Computed values

2H-GaS, two-dimensional crystal, 4 monolayers by PBE+D3(BJ) -> theoretical Eg^dir 1.906 eV; vs experiment: bulk GaS (P63/mmc): smallest direct gap 2.92 eV (modulated reflectance at room temperature)
β-AlF3, neutral point defect Va_F (site 4 of 4), 24-site supercell by DFT-PBE -> M_tot per cell 1 μ_B, maximum local spin moment 0.100 μ_B
NiSnBr6 (R3) by rev-vdW-DF2 (remark: doubtful) -> harmonic mean of the directional hole effective masses 2.777 m_e
ordered AlP0.5Sb0.25As0.25 (Pm, monoclinic) by GFN1-xTB (tight binding) -> volume per atom 22.2 Å3/atom
Au3Ag2 (0 0 1) surface (Immm, orthorhombic), 21.5-Å-thick slab by DFT-PBE -> electronic DOS in a window of about ±0.2 eV centered on the Fermi energy 0.257 states/eV per atom
Ga2TeSe (P3m1), sheet, 1 layer by PBE+D3(BJ) -> E_f -0.35 eV/atom
Heusler MnRh2Sn by DFT (LDA) -> electronic DOS in a window of about ±0.2 eV centered on the Fermi energy 0.582 states/eV per atom, average band velocity magnitude at EF 3.754 10⁵ m/s, spin polarization near the Fermi level -9.89 %, maximum local spin moment 3.621 μ_B
LaPd2Zn (P63/mmc, hexagonal) by DFT-PBEsol -> length of lattice vector a 4.401 Å, lattice constant c 9.392 Å, crystallographic density Dx 8.792 g/cm^3, average nearest-neighbour interatomic distance 2.723 Å, minimum nearest-neighbour distance 2.627 Å